DFT results

| compound | space group | system | method | remark | result | experiment |
|---|---|---|---|---|---|---|
| InN$_{2}$Y | Pna2$_{1}$ | - | r2SCAN with independent particles and HSE06's gap, at 589 nm | - | refractive-index anisotropy Δn at 589 nm (when below the direct energy gap) 0.039; index of refraction at λ = 589 nm (if hν is below the direct bandgap) 2.53 | - |
| AgScSe$_{2}$ | P3m1 | temperature: 300, bands: hse06, carriers: electrons, doping: 19 | strained cells' levels (r2SCAN, without spin-orbit coupling) | - | conduction-band deformation potential 1.4 eV | - |
| IrMn$_{3}$Zr$_{2}$ | R$\bar{3}$m | - | DFT-r2SCAN | - | ΔH$_{f}$ -0.47 eV per atom | - |
| stannite Cu2CdSiTe4 | I-42m | - | DFT-r2SCAN | - | band gap temperature coefficient near 300 K at fixed lattice (r2SCAN phonons) -0.126 meV/K | - |
| beta-GaS | P63/mmc | - | r2SCAN+rVV10 | - | electron Fröhlich coupling constant α 0.65; Fröhlich polaron binding energy for electrons 28.38 meV; electron large-polaron effective mass 0.659 m_0; hole Fröhlich coupling constant α 0.75; binding energy of the large hole polaron 33.2 meV; large-polaron mass m$_{pol}$ (holes) 0.634 m_0 | - |
| LiSbSr | Pnma | - | DFT-r2SCAN | - | κ$_{ph}$,a (300 K, r2SCAN BTE) 2.79 W/mK; b-axis lattice thermal conductivity at 300 K from the Boltzmann transport equation with r2SCAN 3.92 W/mK; lattice contribution to the c-axis thermal conductivity at 300 K from Boltzmann transport theory at the r2SCAN level 2.37 W/mK; phonon MFP at 50% of cumulative κ$_{L}$ at 300 K from the Boltzmann transport equation with r2SCAN 23.8 nm; average lattice thermal conductivity κ$_{L}$ at 300 K without isotope scattering (Boltzmann transport equation, r2SCAN) 3.06 W/mK; 4ph scattering rate Γ$_{4ph}$ normalised by the total rate for heat-carrying modes at 300 K (BTE with r2SCAN force constants) 21.0 % | - |
| Mg$_{5}$STe$_{4}$ | I$\bar{4}$m2 | start: r²SCAN | GW (G₀W₀@r2SCAN) | - | calculated E$_{g}$ 3.96 eV | - |
| Bi$_{2}$NiO$_{6}$ | P4$_{2}$/mnm | - | DFT-HSE06 | without scattering by spins | aa component of the lattice thermal conductivity tensor at 300 K (phonon Boltzmann equation, DFT-HSE06) 12.12 W/mK; b-axis lattice thermal conductivity at 300 K (HSE06, phonon BTE) 12.12 W/mK; c-axis κ$_{l}$ at T = 300 K obtained by solving the BTE at the HSE06 level 13.80 W/mK; directionally averaged lattice thermal conductivity κ$_{L}$ of the isotopically pure crystal at 300 K from the HSE06 phonon BTE 12.74 W/mK; maximum directional lattice thermal conductivity κ$_{lat}$ at T = 300 K (BTE with HSE06 force constants) 13.80 W/mK | - |
| CdI2-type titanium(IV) telluride | - | (0001) facet | r2SCAN+rVV10 | - | vacuum work function 5.03 eV | TiTe2 (1T-CdI2 type, P-3m1): work function 5.5 eV ((001) face, very-low-energy electron diffraction) |
| Ga$_{3}$LaPd$_{2}$ | P6/mmm | - | DFT-r2SCAN | - | lowest principal value of ρ$_{e}$-ph at 300 K from r2SCAN with any correction for spin-orbit interaction 18.95 μΩ-cm | - |
| Ag$_{2}$GaInSe$_{4}$ | I$\bar{4}$ | start: r²SCAN, carriers: electrons | G₀W₀@r2SCAN, with spin-orbit coupling where it matters, at 300 K | - | G0W0 electron density-of-states effective mass 0.11 m_0 | - |
| Ta4Nb4Ru | I4/mmm | (310) surface | r2SCAN+rVV10 | - | specific surface energy 3.12 J/m^2 | - |
| Ba3Sn2N2 | P21/m | - | DFT-r2SCAN | - | ΔH$_{f}$ -0.70 eV per atom | - |
| ZnMnF6 | R-3 | - | r2SCAN+U | - | shear modulus of elasticity 34 GPa; Young modulus 78 GPa | - |
| Ag$_{2}$HgSSnTe$_{3}$ | Cm | - | DFT-HSE06 | - | calculated E$_{g}$ 0.52 eV | - |
| HfGe2 | P6222 | start: r²SCAN | G₀W₀@r2SCAN | - | τ$_{e}$ at 2 eV (G₀W₀) 12.6 fs; G0W0 electron inelastic mean free path at 2 eV 7.6 nm; G0W0 hole lifetime at 2 eV 6.7 fs; hole IMFP at 2 eV (G0W0) 2.9 nm; G0W0 electron inelastic mean free path at 5 eV 1.0 nm | - |